Simulation summary

tetragonal AlBCu2Se4 in I-4, #82 was studied in PET-OMAD-S (machine-learned potential), where its shear modulus (Hill average) equals 33.68 GPa, its Young's modulus (Hill average) equals 88.79 GPa, its elastic constant C11 equals 110.6 GPa, its elastic constant C12 equals 64.16 GPa, its elastic constant C13 equals 68.03 GPa and its elastic constant C33 equals 111.0 GPa. cubic Cu4NbRh in F-43m, #216 was studied in GGA-PBEsol, where its lowest optical phonon at the zone centre (negative if imaginary) equals 98.09 cm⁻¹. monoclinic S5SeSr6 in C2/m, #12 (under biaxial strain of +2.25% in the (001) plane) was studied in r²SCAN+D3(BJ)-ATM, where its volume equals 28 Å³ per atom. half-Heusler PtSbSc (-3% biaxial (110) strain at constant perpendicular cell length) was studied in GGA-PBEsol, where its energy relative to the unstrained cell equals 38.16 meV/atom and its mean in-plane stress, positive in tension equals -10.41 GPa. cubic BBa2O6Ru in Fm-3m, #225 was studied in HSE (remark: not the ground state; without LO-TO splitting), where its highest zone-center phonon frequency equals 669 cm⁻¹. wurtzite magnesium selenide (under biaxial strain of -2.4% in the (10-10) plane) was studied in LDA, where its energy relative to the unstrained cell equals 5.826 meV/atom and its mean in-plane stress, positive in tension equals -1.489 GPa. Within AM05, Hf2Te in I4/mmm is found to have a formation energy of -0.4 eV per atom. Fe3Ge in Pm-3m (+1.6% biaxial strain in the (001) plane, other dimensions held) was studied in LAK, where its density of states within about 0.2 eV of the Fermi level equals 0.358 states/eV per atom, its mean Fermi velocity equals 6.119 10⁵ m/s, its spin polarisation near the Fermi level equals -7.14 % and its largest spin moment on one atom equals 2.844 μB. As measured, unstrained Fe3Ge (Pm-3m) has an ordered moment of 2.2 μB (for Fe, by magnetisation measurements). Within LAK, Pb4SnTe5 in R-3m is found to have a computed smallest direct gap of 0.958 eV. Experimentally, Pb0.8Sn0.2Te (alloy, Fm-3m) has a band gap of 0.21 eV (300 K, p-type, electrolyte contact, near-surface region, capacitance-voltage extrapolation). orthorhombic Cu2S4SiZn in Pmn21, #31 was studied in GGA-PBEsol (remark: without LO-TO splitting), where its highest zone-center phonon frequency equals 510 cm⁻¹. Within r²SCAN, La3YRh4 in Cm is found to have a mean distance from La to its 7 nearest neighbours of 3.034 Å and a mean distance from Y to its 7 nearest neighbours of 3.006 Å. tetragonal MoNbSiTi in P4mm, #99 was studied in r²SCAN, where its resistivity from phonons at 300 K (in the basal plane) equals 32.06 μΩ cm, its resistivity from phonons at 300 K (along c) equals 44.45 μΩ cm, its electron-phonon coupling constant λ equals 0.600 and its electrons' mean free path at 300 K equals 3.387 nm. trigonal CdHgTe6Zn4 in P3m1, #156 was studied in GGA-PBEsol, where its lowest optical phonon at the zone centre (negative if imaginary) equals 18.37 cm⁻¹. Within HSE, orthorhombic CoLa2MnSi6 in Amm2, #38 is found to have a bulk modulus of 119 GPa. tetragonal Hg2Sb4SiSn in I-4, #82 was studied in LDA, where its elastic constant C44 equals 30.30 GPa, its Poisson's ratio (Hill average) equals 0.304, its longitudinal speed of sound in a polycrystal equals 3.443 km/s, its transverse speed of sound in a polycrystal equals 1.826 km/s and its elastic Debye temperature equals 193.0 K. Within GGA-PBEsol, tetragonal Al5N4P in I-4m2, #119 is found to have a computed band gap of 0.0 eV. trigonal GeSi4Sn in P3m1, #156 (pressure: 8 GPa) was studied in r²SCAN, where its change in volume equals -8.056 %. Within WC, monoclinic Sc3Se2Te2 in C2/m, #12 is found to have a density of states within about 0.2 eV of the Fermi level of 0.424 states/eV per atom. monoclinic CTiV in P21/m, #11 was studied in r²SCAN+SOC, where its density of states within about 0.2 eV of the Fermi level equals 0.730 states/eV per atom. rhombohedral In2PSb in R3m, #160 (constrained to the In2AsSb lattice) was studied in GGA-PBEsol, where its lowest optical phonon at the zone centre (negative if imaginary) equals 30.59 cm⁻¹. rhombohedral Cd3HgMgTe5 in R3m, #160 was studied in GGA-PBEsol, where its bulk modulus equals 40 GPa. Within r²SCAN+D4, MgZn2Te3 in Pmn21 is found to have a computed smallest direct gap of 2.068 eV. rock-salt CaTe in Fm-3m was studied in PBE0, where its computed smallest direct gap equals 4.337 eV. monoclinic Au2Mo in C2/c, #15 was studied in AM05 (remark: doubtful: it includes the strain energy of another functional's geometry), where its formation energy equals 0.3 eV per atom.